First-principles data

| formula | space group | case | method | remark | result | observed |
|---|---|---|---|---|---|---|
| MoHfSi | No. 62 | - | DFT (PBEsol) | - | density of states within about 0.4 eV of the Fermi level 0.434 states/eV per atom | - |
| TaZr2HfSe8 | No. 12 | - | PBE+D3(BJ) | doubtful | density of states within about 0.4 eV of the Fermi level 0.283 states/eV per atom | - |
| MoSnSe4 | No. 11 | - | PBE+D3(BJ) | - | shortest distance from Sn to its first shell of neighbours 2.660 Å; longest distance from Sn to its first shell of neighbours 2.679 Å | - |
| Ru3Sb4 | No. 12 | - | DFT (PBE) | doubtful: it includes the strain energy of another functional's geometry | formation energy 0.05 eV per atom | - |
| B2 ZnAu | No. 221 | - | PET-OMat-S (machine-learned potential) | - | bulk modulus 109 GPa | bulk modulus 122 GPa (neutron scattering in a pressure cell) |
| TaScPb2O6 | No. 123 | - | DFT-LDA | - | volume 13.0 Å³ per atom | - |
| Hf3GeO8 | No. 38 | - | DFT (PBE) | doubtful | mean distance to the nearest neighbour 1.975 Å; mean distance from the Ge site to its 4 nearest neighbours 1.922 Å | - |
| RuVO4 | No. 65 | - | DFT-LDA | - | formation energy -2.07 eV per atom | - |
| NbVO4 | No. 65 | - | DFT (PBE) | - | density of states within about 0.2 eV of the Fermi level 0.560 states/eV per atom; spin polarisation near the Fermi level 82.70 %; largest spin moment on one atom 1.502 μB | - |
| phenacite-type Ge3N4 | - | uniaxially strained by +2.25% along [1-100], zero transverse strain | B3LYP | - | theoretical band gap 3.73 eV | - |
| SnTi2PbO6 | No. 155 | - | DFT (PBE) | - | volume 12.4 Å³ per atom | - |
| TaNb2P3 | P-6m2 | - | r2SCAN meta-GGA | - | shear modulus (Hill average) 124.1 GPa; Young's modulus (Hill average) 307.9 GPa; elastic constant C11 287.8 GPa; elastic constant C12 115.5 GPa; elastic constant C13 148.6 GPa; elastic constant C33 423.7 GPa | - |
| Ti3CaBa2O9 | No. 35 | - | rigid-ion Morse (force field) | doubtful | volume 12.4 Å³ per atom | - |
| galena (PbS) | No. 225 | R3m starting geometry | r2SCAN+rVV10 | - | Poisson's ratio (Hill average) 0.269; longitudinal speed of sound in a polycrystal 3.721 km/s; transverse speed of sound in a polycrystal 2.090 km/s; elastic Debye temperature 233.1 K | Poisson's ratio 0.28 (galena, isotropic mean value for mineral), longitudinal speed of sound 3.77 km/s (galena), transverse speed of sound 1910 m/s (NaCl type), Debye temperature 229 K (rock salt, 300 K) |
| ordered Zr0.75Ti0.25O2 | No. 121 | biaxially strained by +1% in the (001) plane | PET-OMat-S (machine-learned potential) | - | energy relative to the unstrained cell 3.219 meV/atom; mean in-plane stress, positive in tension 4.504 GPa | - |
| ordered Cd0.5Hg0.5S0.5Se0.5 | No. 156 | - | r2SCAN+D3(BJ) | doubtful: it includes the strain energy of another functional's geometry | formation energy -0.51 eV per atom | - |